Simulation summary

Compound & Symmetry & Case & measured & Theory & Remark & Result \\
\hline
CaPb4Se2S3 & C2/m, no. 12 & - & - & DFT (PBEsol) & doubtful & average high-frequency dielectric constant 14.69; mean long-wavelength refractive index 3.832 \\
In2GaAlAs4 & I-42m, no. 121 & - & - & DFT (PBEsol) & - & ΔHf -0.27 eV/atom \\
CaMgBiCl & R-3m, no. 166 & - & - & r2SCAN+D3(BJ) & - & V/N 27.7 Å³ per atom \\
IrPdCuGa & F-43m, no. 216 & - & - & rev-vdW-DF2 & - & electronic density of states near the Fermi level (within about 0.2 eV) 0.347 states/eV per atom; average Fermi velocity 5.694 10⁵ m/s; arithmetic mean of the Voigt and Reuss shear moduli 64.08 GPa; VRH Young's modulus 173.6 GPa; elastic stiffness coefficient c11 241.7 GPa; elastic stiffness coefficient c12 178.1 GPa \\
WTaRh6 & P-6m2, no. 187 & - & - & MACE-MPA-0 (machine-learned potential) & without LO-TO splitting & top zone-centre optical mode 244 1/cm \\
NiAgAl & Cmcm, no. 63 & at the lattice parameters of NiCuAl & - & HSE06 hybrid DFT & without LO-TO splitting & top zone-centre optical mode 420 1/cm \\
Hg5Se3Te2 & R3m & on the lattice of Cd5Se3Te2 & - & r2SCAN meta-GGA & without LO-TO splitting & top zone-centre optical mode 173 1/cm \\
Nb4VCrC2N4 & Cm, no. 8 & - & - & HSE06 hybrid DFT & - & V/N 10.0 Å³ per atom \\
cubic spinel cadmium indium oxide & - & +2% (110) biaxial strain & - & vdW-DF-cx & - & calculated band gap 0.71 eV \\
Cd2Zn3SSe4 & R3m & - & - & HISS & - & calculated band gap 2.29 eV \\
Ba2MnTeO6 & Fm-3m & - & ordered moment = 4.34 μB (for Mn, 2.1 K, neutron powder diffraction) & HSE12 & not the ground state & maximum local spin moment 4.464 μB \\
Tl2SrPbBr6 & R3, no. 146 & - & - & r2SCAN meta-GGA & - & ΔHf -1.53 eV/atom \\